Crystal, Symmetry, System, Functional, Remark, Cell volume per atom [A^3/atom], expt.
SrAuLiSi₂, I-4m2, -, PET-OMAD-S (machine-learned potential), -, 18.9, -
Y₃Pd₂Cu, P4/mmm, -, SG4, -, 20.6, -
K₂UO₄, I4/mmm, -, DFT-r2SCAN, -, 17.8, volume 17.62 Å³/atom (diffraction)
Hf₂Mn₃Ir, R-3m, -, DFT-r2SCAN, not the ground state, 16.1, -
LiZn₂GaMg, I-4m2, -, DFT-PBEsol, -, 18.6, -
B₅PAsSb₃, R3m, ε_biax = +1.5% in the (10-10) plane, DFT-PBEsol, -, 16.1, -
Au2Al2SeS3, P1, -, DFT-PBEsol, -, 19.1, -
Rh₄Bi₄Se₃S, R3, -, PET-OMat-S+D3(BJ) (machine-learned potential), -, 20.5, -
V₂BC, Amm2, -, MACE-MPA-0 (machine-learned potential), -, 8.7, -
NaGeSb, P63mc, +1% biaxial strain in the (0001) plane, PET-OMat-S (machine-learned potential), -, 28.9, -
LaAgCuAl3, P-6m2, -, DFT (LDA), -, 17.9, -
Al7P2As5, R3m, -, GFN1-xTB (tight binding), -, 21.5, -